{"compound": "KF", "space_group": "Fm-3m", "system": "at 10 GPa", "method": "DFT-PBEsol", "mean electron mass [m_e]": 0.52}
{"compound": "Pb2SO5", "space_group": "C2/m", "method": "DFT-r2SCAN", "static permittivity": 24.7}
{"compound": "CuH", "space_group": "P63mc", "system": "+2% biaxial strain in the (10-10) plane", "method": "DFT-PBE", "volume [Å³/atom]": 8.1, "measured": "unstrained CuH (P63mc): volume 8.36 Å³/atom (diffraction)"}
{"compound": "vacancy-ordered double perovskite caesium hexachloroplatinate", "method": "DFT-PBEsol", "volume [Å³/atom]": 29.5, "measured": "volume 29.35 Å³/atom (diffraction)"}
{"compound": "CsLiCoF4", "space_group": "P4/mmm", "system": "at 3 GPa", "method": "HSE03", "largest spin moment on one atom [μB]": 2.576}
{"compound": "VTaTiSi6", "space_group": "P2", "method": "PET-OMat-S (machine-learned potential)", "volume [Å³/atom]": 13.9}
{"compound": "Au3AgO2", "space_group": "R-3m", "method": "DFT-PBEsol", "remark": "without LO-TO splitting", "top optical phonon [cm-1]": 559}
{"compound": "GaIn3SbAs3", "space_group": "Pmm2", "system": "(001) plane strained biaxially by +2%", "method": "PET-OMat-S+D3(BJ) (machine-learned potential)", "energy relative to the unstrained cell [meV/atom]": 4.636, "mean in-plane stress, positive in tension [GPa]": 1.283}
{"compound": "Al5In3As8", "space_group": "P3m1", "method": "DFT-PBEsol", "mean electron mass [m_e]": 0.06}
{"compound": "Pt8GeSi7", "space_group": "Cm", "system": "(010) plane strained biaxially by -0.5%", "method": "LAK", "density of states within about 0.4 eV of the Fermi level [states/eV per atom]": 0.240}
{"compound": "rutile tin(IV) oxide", "space_group": "P42/mnm", "system": "(110) plane strained biaxially by +2.4%", "method": "DFT-PBE", "volume [Å³/atom]": 13.1, "measured": "unstrained SnO2 (P42/mnm): volume 11.92 Å³/atom (diffraction)"}
{"compound": "InBP2", "space_group": "P-4m2", "system": "(001) plane strained biaxially by +3%", "method": "DFT-PBE", "remark": "without LO-TO splitting", "top optical phonon [cm-1]": 610}
{"compound": "MgB2TiO6", "space_group": "R-3", "system": "(11-20) plane strained biaxially by +1.6%", "method": "DFT-PBE", "calculated smallest direct gap [eV]": 2.770}
{"compound": "Co6TiGe3Si3", "space_group": "P3m1", "system": "(0001) plane strained biaxially by -3%", "method": "CHGNet 0.3.0 (machine-learned potential)", "volume [Å³/atom]": 12.0}
{"compound": "Bi2S3", "system": "sheet", "method": "DFT (LDA)", "ionization energy [eV]": 6.45}
{"compound": "Al2GaSbAs2", "space_group": "P3m1", "method": "DFT-PBE", "lowest optical phonon at the zone centre (negative if imaginary) [cm⁻¹]": 48.27}